Computed values

Within r2SCAN, RbH2PO4 (RDP) in P21, no. 4 is found to have a net magnetization of 0.0 μB/atom.

Within r²SCANh, Rb2NbSCl5 in P4mm, no. 99 is found to have a V/N of 30 Å3/atom.

Within r²SCAN+U, Ba3FeO5 in Cm, no. 8 is found to have a formation energy of -2.4 eV/atom.

Within r2SCAN, FeRh2Se4 in C2/m, no. 12 is found to have a net magnetization of 0.0 μB/atom.

Pu2C3-type lanthanum sesquicarbide was studied in PBE, where its formation energy equals -0.2 eV/atom.

Tl2CuAu3Se3 in P2/c, no. 13 was studied in HSE06, where its computed Eg^dir equals 1.53 eV.

Within r2SCAN, Be2PtS3 in P-4m2, no. 115 is found to have a net magnetization of 0.0 μB/atom.

Within HSE06, ZnAl2Se2S2 in C2, no. 5 is found to have a V/N of 23 Å3/atom.

Within r2SCAN, Sr2ZrReO6 in C2/m, no. 12 is found to have a maximum local magnetic moment of 1.35 μ_B, a saturation magnetisation μ_0M_s of 0.00 T and a ferromagnetic stabilization energy relative to the lowest competing magnetic order of -91.9 meV per magnetic atom.

NaAg5I6 in P3m1, no. 156 was studied in HSE06+D3, where its computed Eg^dir equals 2.73 eV and its theoretical density equals 5.76 g/cc.

Within PBE, Li10Be2O7 in P-1, no. 2 is found to have a V/N of 8 Å3/atom.

Within r2SCAN, LuPaO4 in R-3m is found to have a formation energy of -4.0 eV/atom.

Zr2As in I4/mcm, no. 140 was studied in r2SCAN, where its formation energy equals -1.0 eV/atom.

Within r²SCAN+rVV10, ZnTaO3F in Pc, no. 7 is found to have a theoretical density of 7.66 g/cc, a decomposition energy (negative if stable) of 25 meV atom⁻¹ and a cohesion energy of 6.00 eV/atom.

AgInS2 (AIS) in I-4m2, no. 119 was studied in PBE, where its formation energy equals -0.2 eV/atom.

Within r²SCAN+rVV10, Cs2CuScBr6 in Fm-3m is found to have a theoretical density of 4.70 g/cc, a decomposition energy (negative if stable) of 32 meV atom⁻¹ and a cohesion energy of 3.58 eV/atom.

Co3V2O9 in P-1, no. 2 was studied in r2SCAN, where its maximum local magnetic moment equals 2.28 μ_B, its saturation magnetisation μ_0M_s equals 0.00 T and its ferromagnetic stabilization energy relative to the lowest competing magnetic order equals -10 meV per magnetic atom.

Within r2SCAN, TaWO5I in Cm, no. 8 is found to have a computed electronic band gap of 0.4 eV.

Na2Ba2OTe2 in I4/mmm, no. 139 (species: Na) was studied in r²SCAN+rVV10, where its energy to give off solid Na equals 1.24 eV per Na atom and its first-step mass loss due to Na release equals 5.2 %.

Within RPBE against the same structure, KAl(SO4)2 (potassium aluminium sulfate) in P-3m1, no. 164 (compare: structure) is found to have a RPBE energy relative to the lower-energy structure reported for its trial of 23 meV atom⁻¹.

Within PBE, YMgTl in P-62m is found to have a net magnetization of 0.0 μB/atom.

CsTlTe2 in I-4m2, no. 119 was studied in r²SCAN+rVV10, where its V/N equals 41 Å3/atom.

Within r²SCAN+D3, IO3 (diiodine hexaoxide) in C2/m, no. 12 is found to have a formation energy of -0.1 eV/atom.

CsZr2Cl9 in P-6m2, no. 187 was studied in PBE, where its theoretical density equals 2.32 g/cc and its cohesion energy equals 4.10 eV/atom.

Within PBE, KClO4 (potassium chlorate(VII)) in I41/amd, no. 141 is found to have a theoretical density of 2.15 g/cc, a decomposition energy (negative if stable) of 57 meV atom⁻¹ and a cohesion energy of 3.08 eV/atom. When KClO4 (rhombic, Pnma) is measured, the density is 2.52 g/cm³ (283 K).

Within HSE06, BeWO4 (beryllium tungstate) in F-43m, no. 216 is found to have a computed electronic band gap of 6.3 eV.

Within r²SCAN+rVV10, KIrS2 in R-3m, no. 166 is found to have a V/N of 20 Å3/atom.

BaPtS in P213, no. 198 was studied in HSE06, where its computed Eg^dir equals 1.37 eV.

CaCrSiO4 in C2/c, no. 15 was studied in r2SCAN, where its theoretical density equals 3.53 g/cc and its cohesion energy equals 5.90 eV/atom.

CuNi(TeO3)2 in P21/m, no. 11 was studied in HSE06, where its maximum local magnetic moment equals 1.70 μ_B, its saturation magnetisation μ_0M_s equals 0.00 T and its ferromagnetic stabilization energy relative to the lowest competing magnetic order equals -9 meV per magnetic atom.

CsLuS2 in P63/mmc, no. 194 was studied in an optimally tuned hybrid (PBE-based), where its tuned percentage of short-range HF exchange equals 32.0 % and its Wannier function spread (tuning orbital) equals 2.64 Å².

Within r2SCAN, CuFeSe2 (copper iron selenide) in Pna21, no. 33 is found to have a V/N of 21 Å3/atom. In experiments on CuFeSe2 (P-42c), the volume is 21.12 Å³/atom (diffraction).